First-principles data

## BaSrH$_{3}$I [C2/m], same cell size and shape as BaSrH$_{3}$Br
HISS+SOC results
calculated E$_{g}$^dir: 3.450 eV

## ScPdSi [P6$_{3}$/mmc], same cell size and shape as LaPdSi
HISS results
D(E) averaged from about 0.2 eV below to about 0.2 eV above E$_{F}$: 0.473 states/eV per atom

## Y$_{4}$CS$_{3}$ [I4/mmm]
HSE06 results
lowest zone-center optical phonon frequency (negative if imaginary): 94.71 cm^-1

## W2CuPt [P4/mmm]
PBEsol results
room-temperature resistivity: 20.3 μΩ-cm

## SrCa2LaIr [P4/mmm]
PBEsol results
mean atomic volume: 35.5 Å^3/atom

## GeSi$_{8}$C [R3m]
HSE12 results
calculated band gap: 0.00 eV

## Ti$_{3}$N$_{4}$ [R$\bar{3}$m]
AM05 results
remark: without LO-TO splitting
highest-frequency Γ mode without LO–TO splitting: 710 cm^-1

## cubic AuSr₃N [#221]
rev-vdW-DF2 results
mean atomic volume: 27.7 Å^3/atom

## Ti$_{3}$Ru$_{2}$In$_{3}$ [P$\bar{6}$2m]
WC results
D(E) averaged from about 0.2 eV below to about 0.2 eV above E$_{F}$: 0.767 states/eV per atom

## PdCu2In [P4/mmm]
MACE-MPA-0 (machine-learned potential) results
mean atomic volume: 15.1 Å^3/atom

## pseudocubic Si$_{3}$P$_{4}$ [P$\bar{4}$3m]
M05 results
calculated E$_{g}$^dir: 1.883 eV

## InTe [R$\bar{3}$m]
TASK results
calculated band gap: 1.11 eV
experiment: InTe (tetragonal TlSe-type, I4/mcm): band gap = 0.4 eV (77 K, scanning tunnelling spectroscopy)